{"formula": "InAlBP3", "sg": "P3m1, no. 156", "xc": "DFT (r2SCAN)", "remark": "without LO-TO splitting", "highest optical phonon frequency at Γ [1/cm]": 711}
{"formula": "KNaAg2C4N4", "sg": "P2/m, no. 10", "xc": "DFT (PBEsol)", "remark": "doubtful", "orientationally averaged effective hole mass (harmonic average) [m0]": 2.220}
{"formula": "LaZnAl", "sg": "Imm2, no. 44", "case": "under biaxial strain of +2% in the (001) plane", "xc": "r2SCAN+SOC", "volume [Å^3/atom]": 24}
{"formula": "YGa2Ge2", "sg": "I4/mmm, no. 139", "xc": "hybrid DFT (HSE06)", "formation enthalpy [eV per atom]": -0.2}
{"formula": "CaCl4", "sg": "P-1, no. 2", "xc": "DFT (r2SCAN)", "computed electronic band gap [eV]": 2.9}
{"formula": "CrB-type YSi", "case": "-1.6% strain applied along the [100] axis", "xc": "DFT (r2SCAN)", "mean density of states in a window of roughly ±0.2 eV centred on EF [states/eV per atom]": 0.494, "mean Fermi velocity ⟨vF⟩ [10⁵ m/s]": 4.646, "E(ε) − E(0) [meV per atom]": 2.674, "uniaxial stress (+ tensile, − compressive) [GPa]": -2.399}
{"formula": "Ba4Tl3InAs4", "sg": "Cm, no. 8", "xc": "PBEsol+D3(BJ)", "remark": "doubtful: it includes the strain energy of another functional's geometry", "formation enthalpy [eV per atom]": -0.8}
{"formula": "In2TaNbO8", "sg": "P2", "xc": "N12", "remark": "doubtful: it includes the strain energy of another functional's geometry", "formation energy referenced to the P2/c phases of InTaO4 and InNbO4 [meV per atom]": -0.052}
{"formula": "Sr2ZrSnO6", "sg": "Pm, no. 6", "xc": "DFT (LDA)", "remark": "doubtful: it includes the strain energy of another functional's geometry", "formation enthalpy [eV per atom]": -3.0}
{"formula": "Ga7AlN5As3", "sg": "P3m1", "xc": "hybrid DFT (HSE06)", "formation enthalpy [eV per atom]": -0.2}
{"formula": "Cu3Au-type MnNi3", "case": "under biaxial strain of +0.8% in the (001) plane", "xc": "DFT (r2SCAN)", "mean density of states in a window of roughly ±0.2 eV centred on EF [states/eV per atom]": 0.487, "mean Fermi velocity ⟨vF⟩ [10⁵ m/s]": 4.669, "spin polarisation of the electronic states near the Fermi level [%]": -26.26, "maximum atom-resolved spin moment [μ_B]": 3.631, "E(ε) − E(0) [meV per atom]": 1.136, "average in-plane stress (tensile positive) [GPa]": 1.948, "experiment": "unstrained MnNi3 (Pm-3m): ordered moment 3.2 μB (for Mn, ordered alloy)"}
{"formula": "La2Zr2O5Te2", "sg": "I4/mmm", "case": "at 3 GPa", "xc": "hybrid DFT (HSE06)", "a-axis lattice constant [Å]": 4.087, "c-axis length [Å]": 25.88, "theoretical density [g/cm³]": 6.110, "mean nearest-neighbor separation [Å]": 2.336, "shortest center-to-vertex distance in the Zr coordination polyhedron [Å]": 1.929, "longest center-to-vertex distance in the Zr coordination polyhedron [Å]": 2.101}
{"formula": "Bi2ScAlO6", "sg": "R3, no. 146", "xc": "PBEsol0", "computed electronic band gap [eV]": 4.7}
{"formula": "NaCuF2", "sg": "R-3m", "xc": "DFT (PBEsol)", "polycrystalline shear modulus in the Voigt-Reuss-Hill approximation [GPa]": 11.66, "polycrystalline Young's modulus (Hill) [GPa]": 31.69, "elastic modulus C11 [GPa]": 37.69, "elastic modulus C12 [GPa]": 20.35, "elastic modulus C13 [GPa]": 38.24}
{"formula": "CS14", "sg": "R-3m, no. 166", "case": "at a pressure of 1.5 GPa", "xc": "rVV10", "volume [Å^3/atom]": 23, "experiment": "CS14 (R-3m) at ambient pressure: volume 25.30 Å³/atom (diffraction)"}
{"formula": "Ta2WCN2", "sg": "Pm, no. 6", "xc": "DFT (PBEsol)", "bulk resistivity at room temperature [micro-ohm cm]": 16}
{"formula": "PbAgO2", "sg": "P4/mmm, no. 123", "xc": "DFT (r2SCAN)", "elastic modulus C13 [GPa]": 54.86, "elastic modulus C33 [GPa]": 121.0, "elastic modulus C44 [GPa]": 19.80, "Poisson's ratio (Voigt–Reuss–Hill average)": 0.337, "polycrystalline longitudinal sound velocity [km s⁻¹]": 4.145, "polycrystalline shear wave velocity [km s⁻¹]": 2.053}
{"formula": "GeSi8C", "sg": "R3m, no. 160", "xc": "r2SCAN+rVV10", "volume [Å^3/atom]": 18}
{"formula": "RbZnSb", "sg": "P63/mmc, no. 194", "xc": "DFT (PBEsol)", "lowest zone-center optical phonon frequency (negative if imaginary) [1/cm]": 37.11}
{"formula": "HfZrN2", "sg": "P63/mmc, no. 194", "xc": "optPBE-vdW", "remark": "without LO-TO splitting", "highest optical phonon frequency at Γ [1/cm]": 570}
{"formula": "BaSiF6", "sg": "R-3m, no. 166", "case": "+1% strain applied along the [0001] axis", "xc": "hybrid DFT (HSE06)", "computed minimum direct band gap [eV]": 9.985, "E(ε) − E(0) [meV per atom]": 0.409, "uniaxial stress (+ tensile, − compressive) [GPa]": 0.962}
{"formula": "Cd2Hg3SSe4", "sg": "R3m, no. 160", "xc": "DFT (r2SCAN)", "theoretical density [g/cm³]": 6.833, "mean nearest-neighbor separation [Å]": 2.636, "a-axis lattice constant [Å]": 4.323, "c-axis length [Å]": 52.90, "mean Hg-site bond distance (CN = 4) [Å]": 2.658}
{"formula": "PtAu", "sg": "P63/mmc, no. 194", "xc": "DFT (PBEsol)", "bulk resistivity at room temperature [micro-ohm cm]": 6, "experiment": "Au0.5Pt0.5 (alloy): resistivity 43.5 μΩ cm (quenched single-phase solid solution, approximate maximum near 50% Au)"}
{"formula": "NiWO4", "sg": "P2/c, no. 13", "case": "under biaxial strain of -0.75% in the (010) plane", "xc": "hybrid DFT (HSE06)", "remark": "not the ground state", "volume [Å^3/atom]": 11, "experiment": "unstrained NiWO4 (P2/c): volume 10.65 Å³/atom (diffraction)"}
{"formula": "K4SeSO6", "sg": "P3m1, no. 156", "xc": "DFT (LDA)", "remark": "doubtful: it includes the strain energy of another functional's geometry", "formation energy referenced to the P-3m1 phases of K2SO3 and K2SeO3 [meV per atom]": 1.426}
{"formula": "W2SiGe", "sg": "Cmmm, no. 65", "xc": "DFT (r2SCAN)", "mean density of states in a window of roughly ±0.2 eV centred on EF [states/eV per atom]": 0.623, "mean Fermi velocity ⟨vF⟩ [10⁵ m/s]": 6.896}
{"formula": "AlInGa2O4F4", "sg": "Amm2", "xc": "DFT (PBEsol)", "average bond length from In to its 5 closest atoms [Å]": 2.051}
{"formula": "MgTiPdIn", "sg": "F-43m, no. 216", "xc": "DFT (PBEsol)", "lowest zone-center optical phonon frequency (negative if imaginary) [1/cm]": 76.56}
{"formula": "FePd", "sg": "I41/amd", "case": "+0.5% biaxial strain in the (001) plane", "xc": "OFR2", "volume [Å^3/atom]": 13}
{"formula": "Zn2Cl3Br", "sg": "Pmm2, no. 25", "xc": "HSE06+D3(BJ)", "bulk modulus K [GPa]": 20}
{"formula": "Zn5Se3Te2", "sg": "Imm2", "xc": "DFT (PBEsol)", "remark": "doubtful", "mean clamped-ion dielectric constant": 8.225, "mean long-wavelength refractive index": 2.868}
{"formula": "TaCu2Al", "sg": "P4/mmm", "xc": "DFT (PBEsol)", "remark": "doubtful", "mean density of states in a window of roughly ±0.2 eV centred on EF [states/eV per atom]": 0.479, "mean Fermi velocity ⟨vF⟩ [10⁵ m/s]": 5.991}